First-principles data

Calculations on Ba₂ZrPbO₆ (space group P4/mmm, No. 123) (P4/mmm order with 67% unlike pairs) with PBE yield a cell volume per atom of 15.8 Å^3/atom.
When unstrained GeO2 (P42/mnm) is measured, the volume is 9.26 Å³/atom (diffraction). Calculations on GeO₂ (space group C2/c, No. 15) (-0.5% biaxial strain in the (001) plane) with PBEsol yield a cell volume per atom of 15.5 Å^3/atom.